First-principles data

Compound & Space group & Case & Method & Result & lab value \\
\hline
Ag₂MnGe₂O₆ & Fdd2 & - & PBE+U & largest spin moment on one atom 4.580 μB & - \\
tungsten mononitride (WN) & P6₃mc & biaxially strained by -1.2% in the (0001) plane & PBEsol & strain normal to the (0001) plane 0.870 % & - \\
WCo₃PtPd₃ & P-4m2 & - & MACE-MPA-0 (machine-learned potential) & lowest optical phonon at the zone centre (negative if imaginary) 81.06 cm⁻¹ & - \\
Hf₃S₄Se₂ & P3m1 & - & LDA & volume 21 Å³/atom & - \\
Al₇As₆Sb & R3m & - & PET-OMAD-S (machine-learned potential) & shear modulus (Hill average) 34.26 GPa; Young's modulus (Hill average) 87.12 GPa; elastic constant C11 113.7 GPa; elastic constant C12 40.45 GPa; elastic constant C13 34.15 GPa; elastic constant C33 126.8 GPa & - \\
cubic STO & Pm-3m & +1.6% axial strain in the [110] direction & r²SCAN+rVV10 & calculated band gap 2.2 eV & unstrained SrTiO3 (cubic perovskite, Pm-3m): band gap = 3.2 eV \\
hafnium germanate (HfGeO₄) & Cmmm & - & PBE & static dielectric constant 22 & - \\
ordered Hf₀.₇₅Zr₀.₂₅O₂ & C2/m & - & GW (G₀W₀@PBE) & calculated band gap 5.5 eV & - \\
Al₂B₂N₃P & P3m1 & - & PET-OMat-S (machine-learned potential) & formation energy -0.8 eV/atom & - \\
ZrTa₂C₃ & C2/m & biaxially strained by +1.5% in the (001) plane & PBEsol & lattice constant a 16.80 Å; lattice constant b 3.238 Å; lattice constant c 5.481 Å; density 11.58 g/cm³; mean distance to the nearest neighbour 2.250 Å; shortest distance from Ta to its first shell of neighbours 2.228 Å & - \\
YSc3O6 & R3 & +1.6% uniaxial strain along [0001] & PBEsol & volume 13 Å³/atom & - \\
fct iron platinum & - & +1% (001) biaxial strain, out-of-plane dimension fixed & r2SCAN & density of states within about 0.2 eV of the Fermi level 0.648 states/eV per atom; mean Fermi velocity 5.082 10⁵ m/s; spin polarisation near the Fermi level -59.53 %; largest spin moment on one atom 3.287 μB; energy relative to the unstrained cell 3.595 meV/atom; mean in-plane stress, positive in tension 4.381 GPa & FePt (P4/mmm): ordered moment = 2.8 μB (for Fe, by neutron diffraction, on a bulk sample) \\